DFT results

formula & space group & case & theory & remark & result & expt. \\
\hline
AgCaAsO$_4$ & I$\bar{4}$, tetragonal & - & DFT-PBEsol & without LO-TO splitting & highest-frequency Γ mode without LO–TO splitting 797 cm^-1 & - \\
triclinic Sr$_2$MgMoO$_6$ & - & - & PBE0-1/3 & - & calculated lowest direct band-gap energy E$_{dir}$ 5.063 eV & optical gap 2.7 eV (at room temperature, from the onset of optical absorption) \\
CuSn$_3$O$_4$ & Amm2, orthorhombic & - & r2SCAN+rVV10 & - & DOS near E$_F$ (about ±0.2 eV) 0.234 states/eV per atom & - \\
KFeF$_6$ & R$\bar{3}$m, rhombohedral & - & r2SCAN+rVV10 & doubtful & m$_e$* 5.25 m0 & - \\
In$_5$AlP$_2$As$_4$ & R3, rhombohedral & - & DFT-HSE06 & - & heat of formation -0.4 eV per atom & - \\
Al$_2$Si$_2$O$_7$ & C2/m, monoclinic & - & SevenNet-l3i5 (machine-learned potential) & without LO-TO splitting & highest-frequency Γ mode without LO–TO splitting 1226 cm^-1 & - \\
A15 Nb3Si & Pm-3n & +3% biaxial strain in the (001) plane & DFT-r2SCAN & - & calculated energy band gap 0.0 eV & unstrained Nb3Si (Pm-3n): band gap 0 eV (a metal, no gap) \\
LiMgCuSn & F$\bar{4}$3m, cubic & at the lattice parameters of LiMgPtSn & DFT-PBEsol & - & electron-phonon resistivity at 300 K 14 uOhm cm & - \\
Mg$_2$ZnBi$_2$ & P3m1, trigonal & - & DFT-r2SCAN & - & DOS near E$_F$ (about ±0.2 eV) 0.106 states/eV per atom & - \\
Zr$_2$WTiSi$_4$ & Pm, monoclinic & - & DFT-HSE06 & - & DOS near E$_F$ (about ±0.2 eV) 0.362 states/eV per atom & - \\
CdHfN$_2$ & P3m1, trigonal & - & DFT-PBEsol & - & heat of formation -0.9 eV per atom & - \\
YGe$_2$ & I4/mmm, tetragonal & - & DFT-HSE06 & - & heat of formation -0.4 eV per atom & - \\